First-principles data

## TiTaNbC3 in I4mm
PBE results
volume: 11 Å³ per atom

## ordered Hf₀.₂₅Ti₀.₇₅N in C2/m, no. 12, (100) plane strained biaxially by +2.4%
SevenNet-0 (machine-learned potential) results
volume: 10 Å³ per atom

## cubic dirubidium hexafluoromanganate, (111) plane strained biaxially by -0.8%
AM05 results
volume: 18 Å³ per atom
measured: unstrained Rb2MnF6 (Fm-3m): volume = 16.64 Å³/atom (diffraction)

## AgCu₂Sn in R3m, no. 160, under 2 GPa
PBEsol results
volume: 15 Å³ per atom

## Sr₂MgGe₂O₇ melilite, +0.5% uniaxial deformation along [001]
PBEsol results
volume: 15 Å³ per atom

## NiCo₂S₄ (nickel cobalt sulphide) in Fd-3m, no. 227
PET-OMat-S (machine-learned potential) results
volume: 15 Å³ per atom

## LaLuO3 in Pnma, +3% uniaxial strain along [001]
PBEsol results
volume: 15 Å³ per atom

## cubic titanium(IV) carbide
optB86b-vdW results
volume: 10 Å³ per atom
measured: volume = 10.13 Å³/atom (diffraction)

## normal spinel dimagnesium titanate, under 7.5 GPa
PET-OMAD-S (machine-learned potential) results
volume: 10 Å³ per atom

## ordered Zr₀.₅Ti₀.₅O₂ in I-4m2, no. 119, (001) plane strained biaxially by +1.6%
PET-OMAD-S (machine-learned potential) results
volume: 13 Å³ per atom

## PtSi (platinum monosilicide) in P2₁3, no. 198
PW91 results
volume: 15 Å³ per atom
measured: PtSi (Pnma): volume = 14.79 Å³/atom (diffraction)

## Se in Pm-3m
PBE+D3(BJ) results
volume: 22 Å³ per atom
measured: Se (P21/c): volume = 30.28 Å³/atom (diffraction)